Calculated properties

[HSE06] Al2KRbF8 (space group Cmmm): theoretical band gap = 9.4 eV
[PBE] In2AlPAs2 (space group Cm), (010) surface, 8.4 Å film: theoretical band gap = 1.3 eV
[LDA] SnGe2Si5 (space group Cm): theoretical band gap = 0.3 eV
[PBEsol] SnGe2SeTe2(010) (space group Cm), 10.4 Å film: theoretical band gap = 0.4 eV
[PBE0@PBE] pyrite-type CdSe2(001), 13.5 Å film: theoretical band gap = 2.1 eV
[PBEsol] TiMnSb2 (space group P-3m1): theoretical band gap = 0.0 eV
[PBEsol] zinc-blende CdSe (space group F-43m): theoretical band gap = 0.5 eV [observed: band gap = 1.7 eV (zincblende, 300 K)]
[HSE06@PBE] layered hexagonal aluminum nitride(0001), 10.4 Å film: theoretical band gap = 4.5 eV [observed: bulk AlN (adamantine, P63mc): band gap = 6.2 eV (300 K)]
[r2SCAN] rock-salt NaCl (space group Fm-3m), (001) surface, 5.6 Å film: theoretical band gap = 6.0 eV [observed: bulk NaCl (NaCl structure, Fm-3m): band gap = 8.5 eV (approximate value)]
[MS2] delta-hafnium nitride: theoretical band gap = 0.0 eV [observed: band gap = 0 eV (a metal, no gap)]
[LDA] SiPb (space group P63mc): theoretical band gap = 0.0 eV
[PBEsol] CdBiS2Br (space group C2/m), (100) surface, 19.9 Å film: theoretical band gap = 0.8 eV
[PBE+D3(BJ)] Sb2Se3, sheet: theoretical band gap = 0.5 eV
[PBE] HZO (space group Pc): theoretical band gap = 4.0 eV
[HSE06@PBE] AlGaInP3 (space group P3m1): theoretical band gap = 1.9 eV
[HSE06@PBE] GaB3P4 (space group P-43m): theoretical band gap = 1.1 eV
[HSE06@PBE] SiSn(11-20) (space group P63mc), 8.5 Å film, hydrogen-capped: theoretical band gap = 2.1 eV
[r2SCAN] CdZnO2 (space group Cm), (010) surface, 8.5 Å film: theoretical band gap = 1.1 eV
[PBEsol] Al3InN4 (space group P3m1): theoretical band gap = 1.4 eV
[PBE] SnSi3 (space group R3m): theoretical band gap = 0.2 eV
[HSE06@PBE] rock-salt MgSe (space group Fm-3m), (001) surface, 16.3 Å film: theoretical band gap = 2.8 eV [observed: bulk MgSe (zinc blende, F-43m): band gap = 4.05 eV (300 K)]
[HSE06@PBE] phenacite-type germanium nitride(0001), 6.2 Å film: theoretical band gap = 2.2 eV
[WC] alpha-cristobalite silica(001) (space group P41212), 5.3 Å film: theoretical band gap = 3.7 eV [observed: bulk SiO2 (quartz, P3121): band gap = 9.0 eV (approximate)]
[GW (G0W0 from PBE)] chalcopyrite NaPN2 (space group I-42d): theoretical band gap = 6.5 eV
[PBE+D3] bismuth telluride (space group R-3m), ultrathin sheet, 3 layers: theoretical band gap = 0.4 eV [observed: Bi2Te3 (rhombohedral tetradymite, R-3m): band gap = 0.14 eV (film, 10 layers, 300 K, ARPES)]
[HSE06] rock-salt PbSe (space group Fm-3m), (001) surface, 6.2 Å film: theoretical band gap = 1.9 eV [observed: bulk PbSe (NaCl type, Fm-3m): band gap = 0.26 eV (at L)]
[PBE+D3(BJ)] Heusler LuCu2In (space group Fm-3m): theoretical band gap = 0.0 eV
[MS2] Zn2CdMgO4 (space group Pm): theoretical band gap = 0.8 eV
[r2SCAN] Zn2Cd2Se3Te (space group Cm): theoretical band gap = 0.9 eV
[GW (G0W0 from PBE)] B1 lithium chloride: theoretical band gap = 9.0 eV [observed: band gap = 9.4 eV (rock salt, mostly low-temperature values)]
[PBE] zirconium titanate (space group C2/m): theoretical band gap = 2.7 eV [observed: ZrTiO4 (alloy, Pbcn): band gap = 3.65 eV (diffuse reflectance at room temperature)]
[HSE06@PBE] SnCdS2 (space group R3m): theoretical band gap = 0.5 eV